Calculated properties

Calculations on wurtzite-stannite copper cadmium germanium sulfide (space group Pmn2₁) with an optimally tuned hybrid with spin-orbit coupling yield a computed E_g of 1.90 eV. Experiment gives Cu2CdGeS4 (Pmn21) a band gap of 2.05 eV (orthorhombic wurtzite-like, quoted from earlier experiment).
Calculations on AgZn₃GaSe₅ (space group P1) with DFT (r2SCAN) yield a theoretical density of 5.41 g/cc, a formation energy with respect to competing phases of 14 meV per atom and an atomization energy per atom of 2.99 eV per atom.